DFT results

Hf2TaC3 (Immm, orthorhombic) was studied in r²SCAN, where its DOS near EF (about ±0.4 eV) equals 0.205 states/eV per atom.

A neutral C vacancy (site 3 of 4) in TaSi3C4 (Cm) (24-atom cell) was studied in PBEsol, where its DOS near EF (about ±0.4 eV) equals 0.276 states/eV per atom.

Ti3Co2NiSiGe2 (Pm) was studied in vdW-DF-cx, where its DOS near EF (about ±0.4 eV) equals 0.790 states/eV per atom.

Within PBE, ScZr4AlN2 (P-6m2, hexagonal) is found to have a DOS near EF (about ±0.4 eV) of 0.670 states/eV per atom.

Cl at the Se position (ClSe) in a sheet of ZrSnS2Se2 (25% Cl doping) was studied in PBEsol (remark: doubtful), where its DOS near EF (about ±0.4 eV) equals 0.185 states/eV per atom.

Within RPBE, a neutral V vacancy in VW2N3 (R32) (24-atom cell) is found to have a DOS near EF (about ±0.4 eV) of 0.323 states/eV per atom.

Within r2SCAN+rVV10, F at the O position (FO) (next to 2 Ta and 1 W) in WTaO4 (P-42_1m, tetragonal) (1/16 substitution) is found to have a DOS near EF (about ±0.4 eV) of 0.322 states/eV per atom.

Li4Fe4S4TeSe3 (P3m1, trigonal) was studied in r²SCAN, where its DOS near EF (about ±0.4 eV) equals 0.570 states/eV per atom.

I at the Te position (ITe) in PtTe2 (P-3m1, trigonal) (1/18 substitution) was studied in r2SCAN+D3(BJ), where its DOS near EF (about ±0.4 eV) equals 0.364 states/eV per atom.

Neutral Ag on the Li site (AgLi) (next to 8 Li) in Li3Ag (Fm-3m, cubic) (supercell of 32 atoms) was studied in r²SCAN, where its DOS near EF (about ±0.4 eV) equals 0.343 states/eV per atom.

Neutral Hf on the Zr site (HfZr) in ZrHfN2 (P4/mmm, tetragonal) (supercell of 32 atoms) was studied in r²SCAN, where its DOS near EF (about ±0.4 eV) equals 0.290 states/eV per atom.

Within PBEsol, Au9Cd3Sn2Pb (R3, rhombohedral) is found to have a DOS near EF (about ±0.4 eV) of 0.301 states/eV per atom.

Experiment gives Pt (Fm-3m) a shear modulus of 60.4 GPa (polycrystal), a Young's modulus of 172 GPa (fcc), a C11 of 346.7 GPa (single crystal, 300 K), a C12 of 250.7 GPa (cubic, single crystal) and a C44 of 73.4 GPa (single crystal, 300 K, inelastic X-ray scattering). face-centered cubic Pt was studied in optB88-vdW, where its DOS near EF (about ±0.4 eV) equals 1.566 states/eV per atom, its VRH shear modulus G equals 53.71 GPa, its aggregate Young's modulus Y (VRH) equals 150.2 GPa, its second-order elastic constant C11 equals 300.2 GPa, its second-order elastic constant C12 equals 217.2 GPa and its second-order elastic constant C44 equals 63.79 GPa.

Within LDA, a neutral Ta vacancy in TaNb2N3 (P-6m2) (24-atom cell) is found to have a DOS near EF (about ±0.4 eV) of 0.281 states/eV per atom.

A neutral vacant Si site (VSi) (next to 1 Ge, 4 Si, 4 Ta and 1 W) in Ta2W3Ge5Si5 (Cm, monoclinic) (supercell of 45 atoms) was studied in PBE, where its DOS near EF (about ±0.4 eV) equals 0.302 states/eV per atom.

Hf3SSe2Te3 (P3m1, trigonal) was studied in rev-vdW-DF2, where its DOS near EF (about ±0.4 eV) equals 0.237 states/eV per atom.

Within r²SCAN, As at the S position (AsS) (site 2 of 3) in ZrTiS3Se (P3m1, trigonal) (1/12 substitution) is found to have a DOS near EF (about ±0.4 eV) of 0.254 states/eV per atom.

Within r2SCAN+rVV10, ZrMoS4 (P-6m2, hexagonal) is found to have a DOS near EF (about ±0.4 eV) of 0.154 states/eV per atom.

Within r²SCAN, WMo3N4 (P-3m1, trigonal) is found to have a DOS near EF (about ±0.4 eV) of 0.377 states/eV per atom.

When MnSb (P63/mmc) is measured, the ordered moment is 3.3 μB (NiAs type, powder, for Mn, 293 K, magnetic form factor extrapolated to zero scattering vector, neutron diffraction). NiAs-type MnSb (P6_3/mmc, hexagonal) was studied in PBE, where its DOS near EF (about ±0.4 eV) equals 0.668 states/eV per atom, its spin polarization around the Fermi energy equals -16.63 % and its largest local spin magnetic moment μ_spin equals 3.235 Bohr magnetons.

Within r²SCAN, α-Sc is found to have a DOS near EF (about ±0.4 eV) of 1.688 states/eV per atom.

Within r2SCAN+rVV10, the PtAs(11-20) surface (P6_3/mmc, hexagonal) (slab thickness = 5.8 Å) (remark: doubtful) is found to have a DOS near EF (about ±0.4 eV) of 0.508 states/eV per atom.

TiCuAl4 (P4/nmm) was studied in LDA, where its DOS near EF (about ±0.4 eV) equals 0.706 states/eV per atom.

A sheet of Nb3VS4Se4 was studied in PBE, where its DOS near EF (about ±0.4 eV) equals 0.549 states/eV per atom, its spin polarization around the Fermi energy equals 14.90 % and its largest local spin magnetic moment μ_spin equals 1.303 Bohr magnetons.